Calculated properties

PET-OMat-S (machine-learned potential) predicts that TaZrCN in P3m1 (under uniaxial strain of +2.4% in the [1-100] direction) has a mean atomic volume of 12 Å^3/atom. PBE+D3(BJ) gives TiSn3S5Se3 in P3m1 (under uniaxial strain of -1.2% in the [1-100] direction) a mean atomic volume of 23 Å^3/atom. r2SCAN meta-GGA predicts that ordered Sn0.5Si0.5O2 in P321 has a mean atomic volume of 19 Å^3/atom. PET-OMat-S (machine-learned potential) predicts that Ag6NBr3 in Fm-3m has a mean atomic volume of 23 Å^3/atom. DFT (PBE) gives RuRhCo2 in Cm (-2% biaxial strain in the (010) plane) a mean atomic volume of 12 Å^3/atom. DFT (PBEsol) predicts that Y2Mn2O7 in Fd-3m (+1.5% biaxial strain parallel to (001)) has a mean atomic volume of 11 Å^3/atom. In experiments on unstrained Y2Mn2O7 (Fd-3m), the volume is 11.06 Å³/atom (298 K, diffraction). PET-OMAD-S (machine-learned potential) gives RhCuAl4 in I422 (under uniaxial strain of +2% in the [001] direction) a mean atomic volume of 15 Å^3/atom. DFT (PBEsol) predicts that Fe6AgSn4 in R-3m has a mean atomic volume of 15 Å^3/atom. DFT-LDA gives beta-Sn3N4 a mean atomic volume of 16 Å^3/atom. GFN1-xTB (tight binding) gives SnGeSi14 in P-42m (-3% uniaxial strain along [100]) a mean atomic volume of 22 Å^3/atom. MACE-MPA-0 (machine-learned potential) predicts that HfZrTiN3 in P3m1 has a mean atomic volume of 11 Å^3/atom. SevenNet-l3i5 (machine-learned potential) predicts that SnWO5 in Cc (at 6 GPa) has a mean atomic volume of 12 Å^3/atom.